ClCuInN (R3m, #160) by PBE+D3(BJ) -> heat of formation 0.06 eV per atom
BiSb3Se2Te4 (R3m, #160), (0001) biaxial strain, ε∥ = -4.5%, ε⊥ = 0 by PBE+D3(BJ) -> strain energy Es 45.23 meV per atom, average in-plane stress (tensile positive) -5.781 GPa
Cu2LaSn2 (P4/nmm, #129), uniaxial [001] strain of +3% by DFT-PBE (remark: doubtful: the k-mesh, or the interpolation on it, may be too coarse) -> density of states within about 0.2 eV of the Fermi energy 0.374 states/eV per atom
rock-salt CZr by DFT-PBE -> V/N 13.1 Å^3/atom [experiment: volume = 12.98 Å³/atom (298 K, diffraction)]
AlAs2Ga2Sb (P3m1, #156), -3% strain along [11-20], no Poisson relaxation by PET-OMat-S+D3(BJ) (machine-learned potential) -> strain energy Es 7.990 meV per atom, uniaxial stress (tension positive) -3.452 GPa
BaO6SrZr2 (P4/mmm, #123), (001) biaxial strain, ε∥ = +3.6%, ε⊥ = 0 by PET-OMAD-S (machine-learned potential) -> strain energy Es 40.06 meV per atom, average in-plane stress (tensile positive) 11.34 GPa
L12 Fe3Ga by SevenNet-l3i5 (machine-learned potential) (remark: without LO-TO splitting) -> top zone-centre optical mode 251 cm^-1
cubic Cs3Sb, uniaxial [110] strain of +2.4% by GLLB-SC -> calculated Eg (direct) 2.817 eV [experiment: unstrained Cs3Sb (alloy, Fd-3m): band gap = 1.6 eV (300 K)]
Ca4O5Zn (R-3m, #166) by PW91 (remark: doubtful: it includes the strain energy of another functional's geometry) -> heat of formation -2.76 eV per atom
O8Ru3W (Pmmm, #47), +1% biaxial strain parallel to (001) by PET-MAD-S 1.6 (machine-learned potential) -> V/N 10.8 Å^3/atom
Al3As2P (I-4m2, #119) by PET-OMAD-S (machine-learned potential) -> bulk modulus B0 72 GPa
Co2Cu4Pt (R3m, #160), -2.4% biaxial strain parallel to (0001) by EAM (force field) -> V/N 11.7 Å^3/atom
KLaO6Ti2 (Fm-3m, #225) by PBE0 (remark: doubtful: the cells may differ in a second way, such as a distortion that only some of them made, so their differences needn't come from the stated change) -> calculated band gap 3.84 eV
Al2CoRu (P4/mmm, #123), -0.8% biaxial strain parallel to (001) by DFT-r2SCAN -> lowest optical phonon frequency at Γ (imaginary shown as negative) 190.6 cm^-1
2H-CuO2Sc (P63/mmc, #194) by DFT-HSE06 -> calculated band gap 3.77 eV [experiment: CuO2Sc (phase not stated): band gap = 3.5 eV]
Bi2O2Te (I4/mmm, #139) by DFT (LDA) -> density of states within about 0.2 eV of the Fermi energy 0.046 states/eV per atom